Computed values

| formula | symmetry | case | functional | remark | result | experiment |
|---|---|---|---|---|---|---|
| ScNbSi | P4/nmm | - | DFT-r2SCAN | the magnetic order is undecided | magnetic moment 0.20 μB/atom | - |
| LaYO2(O2) | P2_1/m | - | DFT-r2SCAN | - | density 5.76 g/cm³; energy above competing phases 80 meV/atom; cohesive energy 6.34 eV/atom | - |
| NaCN2H (sodium hydrogen cyanamide) | Pbcm | - | an optimally tuned hybrid (PBE-based) | - | computed excess of the least direct gap over the band gap, by the optimally tuned hybrid 0.00 eV; tuned share of exact exchange at short range 42.9 %; spread of the Wannier function that it's tuned on 2.67 Å² | - |
| Pd4Au3 | Immm | - | revTPSS | - | formation energy -0.07 eV/atom | - |
| wurtzite-stannite copper cadmium germanium sulfide | Pmn2_1 | - | r2SCAN+rVV10 | - | flatness of the equilibrium shape 1.472; share of the equilibrium shape on its main form of face 40 %; mean surface energy of the equilibrium shape 0.54 J/m² | - |
| SrY2Se3 | P-3m1 | - | DFT-r2SCAN | - | bulk modulus 67 GPa | - |
| Cu2CdSnTeS3 | Cm | - | DFT-HSE06 | - | computed least direct gap 0.84 eV; computed band gap with spin-orbit coupling 0.81 eV | - |
| Na3Ga3Te2O12 garnet | - | - | DD-r2SCANH with spin-orbit coupling | - | excess of the least direct gap over the band gap by DD-r2SCANH 0.00 eV | - |
| Fe11Ir5 | P4/mmm | (110) facet | DFT-r2SCAN | - | surface energy 2.51 J/m2 | - |
| TiSe3 (titanium triselenide) | P2_1/m | (101) facet | r2SCAN+D4 | - | surface energy 0.23 J/m2 | - |
| Li4F3 | R-3m | (01-18) surface | r2SCAN+D4 | - | surface energy 0.39 J/m2 | - |
| Sc3PbS | Cmcm | - | DFT-r2SCAN | - | bulk modulus 81 GPa | - |
| Li2PtIn | F-43m | - | DFT-r2SCAN | - | bulk modulus 81 GPa | - |
| Li4Sr3Ge2N6 | C2/m | - | DFT-r2SCAN | - | volume 12.9 Å³/atom | volume 12.94 Å³/atom (diffraction) |
| LiNiBi2 | P-3m1 | (0001) surface, no spin | DFT-r2SCAN | - | work function 2.73 eV | - |
| Bi2SnSe4 | R-3m | - | optB86b-vdW | - | magnetic moment 0.00 μB/atom | - |
| CaPd3Si2 | Imma | - | DFT-r2SCAN | - | formation energy -0.82 eV/atom | - |
| Y5Si3 | P6_3/mcm | - | r2SCAN, for its lowest face | - | surface energy 1.18 J/m²; work function 3.39 eV | work function 3.5 eV |
| Cu2MgIn2S5 | C222_1 | - | derived from HSE06, and from the study of doping limits (r2SCAN+rVV10, against HSE06's band edges) | - | span between the two doping limits 0.85 eV | - |
| TaNb4B4 | I4/m | - | DFT-r2SCAN | - | volume 13.3 Å³/atom | - |
| LaZn3Ge | I4mm | (112) facet | DFT-r2SCAN | - | adsorption energy of whole NH3 in r2SCAN -0.92 eV | - |
| pyrite-type magnesium ditelluride | - | - | DFT-r2SCAN | - | bulk modulus 41 GPa | - |
| Li2InAlTe4 | C2 | - | r2SCAN+rVV10 | - | binding energy of a hydrogen-like donor 71.8 meV; orbital radius of a hydrogen-like donor 12.1 Å; static permittivity that screens a point charge 8.4 | - |
| PbCd12Zn3Se16 | I-43m | - | DFT-HSE06 | - | computed band gap 1.45 eV | - |